{"formula": "AlB2N2P", "sg": "P3m1", "xc": "hybrid DFT (HSE06)", "theoretical smallest direct gap [eV]": 2.293}
{"formula": "Mg2Cd4Se2S3Te", "sg": "Cm", "case": "+1.8% shear strain between [100] and [010]", "xc": "DFT (r2SCAN)", "hole mass (harmonic mean over directions) [m_e]": 0.463, "energy relative to the unstrained cell [meV/atom]": 0.533, "shear stress [GPa]": 0.347}
{"formula": "InTi2N MAX phase", "case": "+1.5% isotropic strain within the (0001) plane", "xc": "MS-PBEl", "volume [Å³ per atom]": 14.7}
{"formula": "K2MnBr4 (potassium manganese bromide)", "sg": "I4/mmm, No. 139", "xc": "r2SCAN+rVV10", "remark": "not the ground state", "volume [Å³ per atom]": 32.0}
{"formula": "tetragonal scheelite NbLuO4", "xc": "BEEF-vdW", "formation energy [eV per atom]": -3.21}
{"formula": "Y4AgZn intermetallic", "sg": "P4/mmm, No. 123", "xc": "MACE-MPA-0 (machine-learned potential)", "formation energy [eV per atom]": -0.21}
{"formula": "Mn3P", "sg": "Cmcm", "case": "-0.8% uniaxial strain along [010]", "xc": "MACE-MPA-0 (machine-learned potential)", "energy relative to the unstrained cell [meV/atom]": 0.534, "uniaxial stress, positive in tension [GPa]": -1.850}
{"formula": "cubic NbKO3", "case": "external pressure of 4 GPa", "xc": "hybrid DFT (HSE06)", "lattice constant a [Å]": 3.956, "density [g/cm³]": 4.828, "mean distance to the nearest neighbour [Å]": 2.142, "shortest distance from K to its first shell of neighbours [Å]": 2.797, "longest distance from K to its first shell of neighbours [Å]": 2.797, "change in volume [%]": -1.881, "expt.": "NbKO3 (cubic perovskite, Pm-3m) at ambient pressure: a = 4.018 Å, density = 4.634 g/cm³ (calculated from crystal structure)"}
{"formula": "Al4Ga4TeSe7", "sg": "P3m1, No. 156", "case": "-1.5% isotropic strain within the (0001) plane", "xc": "DFT-LDA", "theoretical band gap [eV]": 0.46}
{"formula": "Am2O2BrCl", "sg": "P4mm, No. 99", "case": "+3% isotropic strain within the (100) plane", "xc": "mBEEF", "remark": "doubtful", "density of states within about 0.2 eV of the Fermi level [states/eV per atom]": 1.485, "spin polarisation near the Fermi level [%]": 100}
{"formula": "HfTiGe2O8", "sg": "I-4", "case": "-0.8% biaxial strain in the (001) plane", "xc": "DFT (r2SCAN)", "lattice constant a [Å]": 4.740, "lattice constant c [Å]": 10.46, "density [g/cm³]": 7.061, "mean distance to the nearest neighbour [Å]": 1.816, "shortest distance from Hf to its first shell of neighbours [Å]": 2.073, "longest distance from Hf to its first shell of neighbours [Å]": 2.264}
{"formula": "Co3InSn2 intermetallic", "sg": "P4mm, No. 99", "xc": "DFT-LDA", "remark": "doubtful: it includes the strain energy of another functional's geometry", "formation energy [eV per atom]": 0.15}
{"formula": "C3H6N6O5", "sg": "P21/c, No. 14", "case": "external pressure of 3 GPa", "xc": "DD-r2SCANH", "theoretical band gap [eV]": 4.48}
{"formula": "BaCrO4 (barium chromium oxide)", "sg": "I41/a, No. 88", "case": "external pressure of 10 GPa", "xc": "hybrid DFT (HSE06)", "volume [Å³ per atom]": 14.0, "expt.": "BaCrO4 (Pnma) at ambient pressure: volume = 15.38 Å³/atom (diffraction)"}
{"formula": "NpF3 (neptunium fluoride)", "sg": "P63/m, No. 176", "xc": "SevenNet-0+D3(BJ) (machine-learned potential)", "elastic constant C44 [GPa]": 33.17, "Poisson's ratio (Hill average)": 0.323, "longitudinal speed of sound in a polycrystal [km/s]": 3.291, "transverse speed of sound in a polycrystal [km/s]": 1.684, "elastic Debye temperature [K]": 225.2}
{"formula": "SbVO4", "sg": "Cmc21, No. 36", "case": "fixed SbNbO4 cell", "xc": "B3LYP", "theoretical smallest direct gap [eV]": 3.446}
{"formula": "Mg4Sc6HfZr intermetallic", "sg": "I4/mmm, No. 139", "case": "-2% isotropic strain within the (001) plane", "xc": "DFT (PBEsol)", "remark": "doubtful", "energy relative to the unstrained cell [meV/atom]": 4.041}
{"formula": "V2PdPtGe2", "sg": "Pmc21", "xc": "MACE-MPA-0 (machine-learned potential)", "remark": "not the ground state", "bulk modulus [GPa]": 165}
{"formula": "Ag2UO4", "sg": "Cmmm", "xc": "r2SCAN+D3(BJ)", "volume [Å³ per atom]": 16.2}
{"formula": "ordered Si0.5Ge0.25Sn0.25", "sg": "Pmm2, No. 25", "case": "+4.5% isotropic strain within the (001) plane", "xc": "DFT-LDA", "energy relative to the unstrained cell [meV/atom]": 33.06, "mean in-plane stress, positive in tension [GPa]": 4.702}
{"formula": "FeNbGe2 (iron niobium germanide)", "sg": "Pmmn, No. 59", "case": "uudd state", "xc": "OFR2", "largest spin moment on one atom [μB]": 2.317, "energy relative to the parallel start [meV per Fe atom]": 181.4}
{"formula": "CaCu2SiSe3Te", "sg": "Amm2", "case": "Cm order with 41% unlike pairs", "xc": "DFT (r2SCAN)", "mean electron effective mass [electron masses]": 0.24}
{"formula": "ZnNaAgSiTe4", "sg": "I-4, No. 82", "xc": "DFT (PBEsol)", "volume [Å³ per atom]": 30.7}
{"formula": "BS", "sg": "Fmm2, No. 42", "case": "fixed BSe cell", "xc": "r2SCAN+rVV10", "reflectance at 589 nm [%]": 19.27, "refractive index at 589 nm": 2.565, "extinction coefficient at 589 nm": 0.000, "refractive index at 193 nm": 3.632, "extinction coefficient at 193 nm": 2.805}